Computed values

HfNb3N4 (Pmm2) was studied in PBEsol, where its density of states within about 0.2 eV of the Fermi level equals 0.354 states/eV per atom.

Within PBEsol, monoclinic SnSi4C2Ge3 (Cm, no. 8) ([001] axis strained uniaxially by +2%) is found to have a density of states within about 0.2 eV of the Fermi level of 0.071 states/eV per atom, an energy relative to the unstrained cell of 4.628 meV/atom and a uniaxial stress, positive in tension of 4.307 GPa.

tetragonal BaTi2SnO6 (P4/mmm, no. 123) was studied in MACE-MPA-0+D3(BJ) (machine-learned potential), where its lowest optical phonon at the zone centre (negative if imaginary) equals -176.8 cm⁻¹.

A sheet of Bi2Te3 (+1% biaxial strain in its plane) was studied in SevenNet-l3i5 (machine-learned potential), where its lowest optical phonon at the zone centre (negative if imaginary) equals 29.05 cm⁻¹.

cubic magnesium dihydride (Pa-3, no. 205) was studied in PET-OMat-S (machine-learned potential), where its volume equals 9.4 Å³/atom. Experimentally, MgH2 (P42/mnm) has a volume of 10.27 Å³/atom (diffraction).

trigonal HfV5CN5 (P3m1, no. 156) was studied in LAK, where its density of states within about 0.4 eV of the Fermi level equals 0.650 states/eV per atom.

Within r2SCAN, cubic La2CrNiO6 (Fm-3m, no. 225) is found to have a density of states within about 0.2 eV of the Fermi level of 0.644 states/eV per atom, a spin polarisation near the Fermi level of 100 % and a largest spin moment on one atom of 2.402 μB.

Within PBE+D3(BJ)-ATM, trigonal CuGaSSe (P3m1, no. 156) is found to have a density of states within about 0.2 eV of the Fermi level of 0.515 states/eV per atom.